[DFT-HSE06] Ca3Se2Te [P-3m1], at a pressure of 2 GPa: theoretical energy gap = 2.24 eV
[DFT-PBEsol] ScAl2 [P63/mmc]: volume = 17.8 Å³ per atom
[DFT-r2SCAN] Ti2ZrVGe2 [P-4m2], -0.5% (001) biaxial strain: electronic DOS in a window of about ±0.2 eV centered on the Fermi energy = 0.849 states/eV per atom
[DFT-r2SCAN] spinel magnesium orthogermanate, +2% biaxial (001) strain at constant perpendicular cell length: frequency of the lowest Γ-point optical mode (negative values denote imaginary frequencies) = 192.3 cm⁻¹, ε∞ (isotropic average) = 3.204, mean long-wavelength refractive index = 1.790, ne − no = -0.010; vs experiment: unstrained Mg2GeO4 (spinel, Fd-3m): refractive index 1.768 (at 589 nm)
[DFT (LDA)] IrAgCu2 [P4/mmm], at a pressure of 10 GPa: volume = 12.5 Å³ per atom
[MN12-L] TaAu [P4/nmm]: electronic DOS in a window of about ±0.2 eV centered on the Fermi energy = 0.736 states/eV per atom, mean Fermi velocity ⟨vF⟩ = 5.416 10⁵ m/s
[PBEsol+DMFT] Mn3Pt [Pm-3m], +3% biaxial strain in the (110) plane, other dimensions held: largest local d moment surviving at long times in the paramagnet = 2.556 Bohr magnetons, largest unscreened (instantaneous) d-shell local moment = 3.049 Bohr magnetons
[DFT (LDA)] GaAlN2 [P-4m2], +0.8% (001) biaxial strain: volume = 10.7 Å³ per atom
[DFT-PBEsol] InAl6P6As [R3m]: frequency of the lowest Γ-point optical mode (negative values denote imaginary frequencies) = 40.95 cm⁻¹
[GW (G₀W₀@PBEsol)] cubic boron monoarsenide, uniaxial strain ε = -2% along [001]: theoretical energy gap = 1.43 eV; vs experiment: unstrained BAs (F-43m): band gap 1.8 eV (approximate value)
[DFT-r2SCAN] SnHgS2 [P3m1]: volume = 27.8 Å³ per atom
[DFT-PBEsol] MgPbHg2S4 [I-42m]: frequency of the lowest Γ-point optical mode (negative values denote imaginary frequencies) = 19.31 cm⁻¹, ε∞ (isotropic average) = 7.215, mean long-wavelength refractive index = 2.686
[HSE06+D3(BJ)] HfZrS3Te [Cm]: enthalpy of formation = -1.64 eV atom⁻¹
[DD-r2SCANH] Ga3BP4 [R3m]: theoretical energy gap = 1.57 eV
[DFT-PBEsol] chalcopyrite zinc silicon diphosphide [I-42d], +0.5% (001) biaxial strain: ΔE vs. the undeformed cell = 0.315 meV/atom, direction-averaged in-plane stress σip (positive for tension) = 0.694 GPa
[DFT-HSE06] InAlB2SbP3 [Pmm2]: mixing energy relative to InAlB2P4 and InAlB2Sb4 in the Pmm2 structure = 37.03 meV/atom
[DFT-PBEsol] InAl3AsSb3 [P3m1]: theoretical energy gap = 0.00 eV
[TASK] Hg4At3Br5 [Cm]: directionally averaged hole effective mass (harmonic mean) = 0.852 m_0
[DFT-r2SCAN] ScMgAl [Imma]: electronic DOS in a window of about ±0.2 eV centered on the Fermi energy = 0.838 states/eV per atom, directionally averaged bare plasma frequency = 4.344 eV, ⟨ρλ⟩ (orientational average) = 11.99 10⁻¹⁶ Ω m²
[DFT-PBEsol] NiB [Cmcm], +1.5% shear strain between [010] and [100]: electronic DOS in a window of about ±0.2 eV centered on the Fermi energy = 0.286 states/eV per atom, mean Fermi velocity ⟨vF⟩ = 4.540 10⁵ m/s, ΔE vs. the undeformed cell = 0.764 meV/atom, shear stress = 2.089 GPa
[PET-MAD-S 1.6 (machine-learned potential)] SrSeO4 (strontium selenate) [I41/a]: volume = 13.9 Å³ per atom; vs experiment: SrSeO4 (P21/c): volume 14.52 Å³/atom (diffraction)
[PET-OMat-S (machine-learned potential)] gamma′-tetracobalt nitride, uniaxial ε_[111] = +2%, ε⊥ = 0: ΔE vs. the undeformed cell = 3.983 meV/atom, uniaxial tensile stress (negative in compression) = 6.114 GPa
[DFT-PBEsol] Ba2P [Fm-3m]: frequency of the lowest Γ-point optical mode (negative values denote imaginary frequencies) = 75.13 cm⁻¹, electronic mean free path ℓ at room temperature = 3.502 nm
[DFT-r2SCAN] Hg3ZnSTe3 [R3m], -1.2% (11-20) biaxial strain (remark: without LO-TO splitting): highest phonon wavenumber at q = 0 (without LO–TO splitting) = 274 cm⁻¹
[HISS] paramontroseite vanadium(IV) oxide, [001]–[100] shear strain: +5.4%: maximum atom-resolved spin moment = 0.874 Bohr magnetons, ΔE vs. the undeformed cell = 4.917 meV/atom, shear stress = 2.755 GPa
[DFT-PBEsol] In3AsSb2 [P3m1], at the lattice parameters of In3PSb2: theoretical energy gap = 0.00 eV
[LMBJ] AlBN2 [Pm], +1.2% biaxial strain in the (100) plane: theoretical lowest direct bandgap = 4.261 eV
[PET-MAD-S 1.6 (machine-learned potential)] Hf2Si2TeSe [P4mm]: Hill-averaged shear modulus GH = 48.11 GPa, E_VRH = 111.5 GPa, elastic stiffness c11 = 197.4 GPa, elastic stiffness c12 = 50.93 GPa, elastic stiffness c13 = 26.42 GPa, elastic stiffness c33 = 38.97 GPa
[AM05] RuB [P-6m2], +1% biaxial strain in the (10-10) plane: electronic DOS in a window of about ±0.2 eV centered on the Fermi energy = 0.266 states/eV per atom, mean Fermi velocity ⟨vF⟩ = 6.741 10⁵ m/s, ΔE vs. the undeformed cell = 4.205 meV/atom, direction-averaged in-plane stress σip (positive for tension) = 6.984 GPa
[ωB97X] GaAl3N4 [P-4m2], +1% (100) biaxial strain: theoretical energy gap = 9.55 eV; vs experiment: Al0.75Ga0.25N (alloy, wurtzite, P63mc): band gap 5.25 eV (film, 300 K, deep-UV photoluminescence)
[DFT-r2SCAN] SnGeSe4 [I-4]: frequency of the lowest Γ-point optical mode (negative values denote imaginary frequencies) = 50.51 cm⁻¹, κl,avg (300 K) = 2.161 W/m·K, lattice thermal conductivity κ⊥ (normal to c) at room temperature = 1.851 W/m·K, orientation-averaged phonon thermal conductivity at room temperature for isotopically pure material = 2.202 W/m·K
[HISS] NaAgHgSiTe4 [I-4] (remark: doubtful): directionally averaged hole effective mass (harmonic mean) = 0.448 m_0